Simulation summary

tetragonal Cs2GeCl5Br (I4mm, tetragonal), ε_[001] = -1.5%, uniaxial | DFT (r2SCAN) | V/N 31 A^3/atom
cubic Ni3Sn (Fm-3m, cubic) | PET-OMat-S (machine-learned potential) | V/N 13 A^3/atom; vs experiment: volume = 13.37 Å³/atom (diffraction)
tetragonal CrCo7 (P4/mmm, tetragonal) | DFT (r2SCAN) (remark: doubtful) | V/N 11 A^3/atom
Nb2AlC MAX phase (P63/mmc, hexagonal) | DFT (r2SCAN) | V/N 15 A^3/atom
tetragonal K2SCl4I2 (I4/mmm, tetragonal) | DFT (LDA) | V/N 27 A^3/atom
Li5HF4 (R-3m) | SG4 | V/N 8 A^3/atom
tetradymite-type Sb2SeTe2 (R-3m), -2% biaxial strain in the (11-20) plane | rev-vdW-DF2 | V/N 30 A^3/atom; vs experiment: unstrained Sb2SeTe2 (R-3m): volume = 30.32 Å³/atom (302 K, diffraction)
CF5NS2 (P-1), at 1.5 GPa | PET-OMAD-S+D3(BJ) (machine-learned potential) | V/N 13 A^3/atom; vs experiment: CF5NS2 (P-1) at ambient pressure: volume = 15.72 Å³/atom (diffraction)
wurtzite-stannite Cu2CdGeS4 (Pmn21, orthorhombic) | DFT (r2SCAN) | V/N 20 A^3/atom; vs experiment: volume = 19.85 Å³/atom (diffraction)
cubic TiMo2 (Fd-3m, cubic) | MACE-MPA-0 (machine-learned potential) | V/N 17 A^3/atom
Ti4O5 (I4/m), +3% uniaxial strain along [001] | PET-OMAD-S (machine-learned potential) | V/N 10 A^3/atom
Sr2FeTaO6 (P4/mmm), +1% biaxial strain in the (001) plane | vdW-DF-cx | V/N 13 A^3/atom; vs experiment: unstrained Sr2FeTaO6 (P21/c): volume = 12.57 Å³/atom (diffraction)
orthorhombic InGa2Sb3N6 (Amm2, orthorhombic) | PET-OMat-S (machine-learned potential) | V/N 16 A^3/atom
Ca2AuO2Cl (R-3m), -2% biaxial strain in the (0001) plane | DFT (LDA) | V/N 17 A^3/atom
Ru2As3Bi (Pm) | PET-MAD-S 1.6 (machine-learned potential) | V/N 19 A^3/atom
rhombohedral ordered Sn0.4Si0.2Ge0.4 (R3m, rhombohedral), under biaxial strain of -2.4% in the (0001) plane | SevenNet-0 (machine-learned potential) | V/N 27 A^3/atom
trigonal SnCd3STe3 (P3m1, trigonal) | PET-OMat-S (machine-learned potential) | V/N 35 A^3/atom
tetragonal PbCuSeF (P4/nmm, tetragonal) | hybrid DFT (HSE06) | V/N 19 A^3/atom
cubic IrAg7 (Fm-3m, cubic), under 9 GPa | DFT-PBEsol | V/N 15 A^3/atom
cubic UPdZn4 (F-43m, cubic) | DFT-PBEsol | V/N 16 A^3/atom
coesite (SiO2) (C2/c, monoclinic), under biaxial strain of +1% in the (100) plane | Vashishta (force field) | V/N 12 A^3/atom; vs experiment: unstrained SiO2 (C2/c): volume = 11.38 Å³/atom (diffraction)
CuCo2Al3 (I4/mmm) | DFT-PBEsol | V/N 12 A^3/atom
rhombohedral ordered Hg0.25Zn0.75Se0.75Te0.25 (R3m, rhombohedral) | DFT (r2SCAN) | V/N 26 A^3/atom
HfTaSeTe3 (Pm), -1% biaxial strain in the (001) plane | rVV10 | V/N 28 A^3/atom
hexagonal NbB2 | DFT (LDA) | V/N 9 A^3/atom
rhombohedral CdBi2S4 (R-3m, rhombohedral) | PBEsol+D3(BJ) | V/N 23 A^3/atom
tetragonal BaSr2Ti3O9 (P4/mmm, tetragonal), under biaxial strain of +2% in the (100) plane | MACE-MPA-0 (machine-learned potential) | V/N 13 A^3/atom
orthorhombic Cr4CoNiB4 (Pmmm, orthorhombic) | DFT-PBEsol | V/N 9 A^3/atom
tetragonal Pt3AuPd2Cu6 (I4mm, tetragonal), under biaxial strain of +1.5% in the (100) plane | PET-OMat-S (machine-learned potential) | V/N 14 A^3/atom
beta-Li3N | BLYP | V/N 9 A^3/atom; vs experiment: Li3N (P6/mmm): volume = 11.36 Å³/atom (diffraction)
tetragonal MgHfO3 (P4mm, tetragonal) | SevenNet-l3i5+D3(BJ) (machine-learned potential) | V/N 14 A^3/atom
HfZr2TaSe8 (P2/m) | rev-vdW-DF2 | V/N 24 A^3/atom